Calculated properties

Within r2SCAN, pyrochlore cadmium pyroantimonate is found to have a bulk modulus B0 of 178 GPa.
Cs3Zr7BCl20 (space group #167) was studied in r2SCAN+rVV10, where its bulk modulus B0 equals 23 GPa.
Sc3Ir3Ge2Si (space group #189) was studied in r2SCAN, where its bulk modulus B0 equals 180 GPa.
VNiRh2 (space group #166) was studied in r2SCAN, where its bulk modulus B0 equals 235 GPa.
ordered Ba0.5Sr1.5Mg (space group #99) was studied in r2SCAN, where its bulk modulus B0 equals 15 GPa.
Within r2SCAN, TmAsSe (space group #62) is found to have a bulk modulus B0 of 84 GPa.
UWB4 (space group #65) was studied in r2SCAN, where its bulk modulus B0 equals 240 GPa.
Within r2SCAN, CaMg5As4 (space group #164) is found to have a bulk modulus B0 of 57 GPa.
Y2RhZn (space group #11) was studied in r2SCAN, where its bulk modulus B0 equals 78 GPa.
In the lab, K2Ca(CO3)2 (R-3m) shows a bulk modulus of 48.8 GPa (single crystal, 298 K, single-crystal synchrotron XRD in helium to 6 GPa). buetschliite (K2Ca(CO3)2) was studied in r2SCAN, where its bulk modulus B0 equals 53 GPa.
MgPdAgZn (space group #216) was studied in r2SCAN, where its bulk modulus B0 equals 108 GPa.
Hf6Sn2Ge (space group #189) was studied in r2SCAN, where its bulk modulus B0 equals 129 GPa.
Within r2SCAN, Co6AlGe (space group #123) is found to have a bulk modulus B0 of 161 GPa.
CrRuF6 (space group #148) was studied in r2SCAN+U, where its bulk modulus B0 equals 49 GPa.
Sc6N5 (space group #12) was studied in r2SCAN, where its bulk modulus B0 equals 175 GPa.
Within r2SCAN+rVV10, RhGeTe4 (space group #12) is found to have a bulk modulus B0 of 56 GPa.
GaCr5Se8 (space group F-43m) was studied in r2SCAN, where its bulk modulus B0 equals 76 GPa.
Within r2SCAN, Sc3CrPd12 (space group P4/mmm) is found to have a bulk modulus B0 of 160 GPa.
Within r2SCAN, YPtIn (space group #189) is found to have a bulk modulus B0 of 110 GPa.
Within r2SCAN, CaAu2(SO4)4 (space group #12) is found to have a bulk modulus B0 of 29 GPa.
SrScZrPt2 (space group #119) was studied in r2SCAN, where its bulk modulus B0 equals 95 GPa.
La8O5N3 (space group #166) was studied in r2SCAN, where its bulk modulus B0 equals 132 GPa.
LaTa3O9 (space group #11) was studied in r2SCAN, where its bulk modulus B0 equals 139 GPa.
C12H8O2 (space group #14) was studied in r2SCAN+rVV10, where its bulk modulus B0 equals 15 GPa.